DFT results

InBN2 in No. 31 by MACE-MPA-0+D3(BJ) (machine-learned potential) -> shear modulus (Hill average) 97.35 GPa, Young's modulus (Hill average) 252.0 GPa
ZrSF2 in P4/mmm by PET-OMAD-S (machine-learned potential) -> shear modulus (Hill average) 41.10 GPa, Young's modulus (Hill average) 107.2 GPa, elastic constant C11 220.9 GPa, elastic constant C12 10.57 GPa, elastic constant C13 14.11 GPa, elastic constant C33 317.2 GPa
Ni7Al2Sn2 in P-6m2 by MACE-MPA-0 (machine-learned potential) -> shear modulus (Hill average) 40.76 GPa, Young's modulus (Hill average) 111.4 GPa, elastic constant C11 229.5 GPa, elastic constant C12 142.0 GPa, elastic constant C13 65.78 GPa, elastic constant C33 248.6 GPa
zinc blende gallium nitride in No. 216 by MACE-MPA-0 (machine-learned potential) -> shear modulus (Hill average) 97.86 GPa, Young's modulus (Hill average) 242.0 GPa, elastic constant C11 222.1 GPa, elastic constant C12 118.5 GPa, elastic constant C44 149.6 GPa, Poisson's ratio (Hill average) 0.236 [observed: C11 = 285 GPa (4.7 K, picosecond acoustics); GaN (F-43m): Young's modulus = 293 GPa (film, Berkovich nanoindentation), C12 = 149 GPa (film, 515 nm, 295 K, surface Brillouin scattering), C44 = 157.7 GPa (film, 515 nm, 295 K, surface Brillouin scattering); GaN (P63mc): Poisson's ratio = 0.18 (single crystal, 298 K); GaN (hexagonal, P63mc): shear modulus = 121 GPa (Voigt average of measured single-crystal stiffnesses)]
Ti5C2N3 in No. 166 by GFN1-xTB (tight binding) -> shear modulus (Hill average) 115.2 GPa, Young's modulus (Hill average) 299.1 GPa, elastic constant C11 405.7 GPa, elastic constant C12 168.6 GPa, elastic constant C13 165.4 GPa, elastic constant C33 409.5 GPa [observed: Ti5C2N3 (alloy, Fm-3m): Young's modulus = 459 GPa (298 K, sound velocity); TiC0.40N0.60 (alloy, Fm-3m): shear modulus = 199 GPa (296 K, surface Brillouin scattering)]
ScIn2GaO6 in No. 146 by PBE -> shear modulus (Hill average) 66.05 GPa, Young's modulus (Hill average) 174.7 GPa, elastic constant C11 280.6 GPa, elastic constant C12 144.3 GPa, elastic constant C13 104.7 GPa
face-centered cubic palladium by GFN1-xTB (tight binding) -> shear modulus (Hill average) 8.47 GPa, Young's modulus (Hill average) 24.94 GPa, elastic constant C11 151.0 GPa, elastic constant C12 148.5 GPa, elastic constant C44 22.56 GPa, Poisson's ratio (Hill average) 0.472 [observed: shear modulus = 44.1 GPa (polycrystal, 293 K), Young's modulus = 117 GPa (99.5% purity), C11 = 234.1 GPa, C12 = 176.04 GPa (fcc, single crystal, 300 K, adiabatic), C44 = 71.7 GPa (fcc, 298 K), Poisson's ratio = 0.39 (fcc, 298 K, annealed)]
diamond cubic silicon in No. 227 by MACE-MPA-0 (machine-learned potential) -> shear modulus (Hill average) 49.17 GPa, Young's modulus (Hill average) 124.0 GPa, elastic constant C11 127.3 GPa, elastic constant C12 65.85 GPa, elastic constant C44 67.37 GPa, Poisson's ratio (Hill average) 0.261 [observed: shear modulus = 66.2 GPa, Young's modulus = 160 GPa (roughly), C11 = 165.7 GPa (diamond cubic, single crystal, 300 K, picosecond acoustics phonon imaging), C12 = 63.9 GPa (diamond, 300 K), C44 = 79.59 GPa (diamond cubic, single crystal), Poisson's ratio = 0.27 (diamond, single crystal, 300 K)]
MgZnSn2O6 in R3 by rigid-ion Morse (force field) -> shear modulus (Hill average) 64.33 GPa, Young's modulus (Hill average) 168.8 GPa, elastic constant C11 288.2 GPa, elastic constant C12 115.1 GPa, elastic constant C13 81.43 GPa, elastic constant C33 228.0 GPa
HgCdSeTe in No. 160 by SevenNet-l3i5+D3(BJ) (machine-learned potential) -> shear modulus (Hill average) 10.04 GPa, Young's modulus (Hill average) 27.86 GPa, elastic constant C11 59.57 GPa, elastic constant C12 34.86 GPa, elastic constant C13 30.02 GPa, elastic constant C33 61.23 GPa
wurtzite cadmium selenide by PBE+SOC -> shear modulus (Hill average) 14.67 GPa, Young's modulus (Hill average) 39.66 GPa, elastic constant C11 65.39 GPa, elastic constant C12 37.24 GPa, elastic constant C13 30.69 GPa, elastic constant C33 73.59 GPa [observed: shear modulus = 15.3 GPa, Young's modulus = 42.17 GPa (polycrystal, 295 K, from pulse-echo speeds of sound), C11 = 74 GPa (hexagonal, class 6mm), C12 = 45.16 GPa (hexagonal, single crystal, 298 K), C13 = 39.3 GPa (hexagonal, single crystal, constant electric field), C33 = 81.7 GPa]
NbAs (niobium arsenide) in No. 109 by PET-OMAD-S (machine-learned potential) -> shear modulus (Hill average) 75.48 GPa, Young's modulus (Hill average) 194.8 GPa, elastic constant C11 242.3 GPa, elastic constant C12 146.3 GPa, elastic constant C13 110.3 GPa, elastic constant C33 195.9 GPa
V4CN3 in Pmmm by GFN1-xTB (tight binding) -> shear modulus (Hill average) 83.16 GPa, Young's modulus (Hill average) 216.2 GPa
InGa3P2Sb2 in No. 160 by PET-MAD-S 1.6 (machine-learned potential) -> shear modulus (Hill average) 32.91 GPa, Young's modulus (Hill average) 83.14 GPa, elastic constant C11 105.8 GPa, elastic constant C12 36.46 GPa, elastic constant C13 30.59 GPa, elastic constant C33 119.6 GPa
6H-zinc sulfide, input structure: variant 2 in space group P63mc by PBE -> shear modulus (Hill average) 33.14 GPa, Young's modulus (Hill average) 85.97 GPa, elastic constant C11 117.9 GPa, elastic constant C12 53.10 GPa, elastic constant C13 39.83 GPa [observed: ZnS (phase not stated): Young's modulus = 74 GPa; ZnS (β, F-43m): shear modulus = 31.8 GPa (polycrystal)]
CaPbC2O6 in No. 148 by MACE-MPA-0 (machine-learned potential) -> shear modulus (Hill average) 23.54 GPa, Young's modulus (Hill average) 63.00 GPa, elastic constant C11 131.4 GPa, elastic constant C12 60.01 GPa, elastic constant C13 51.64 GPa, elastic constant C33 58.89 GPa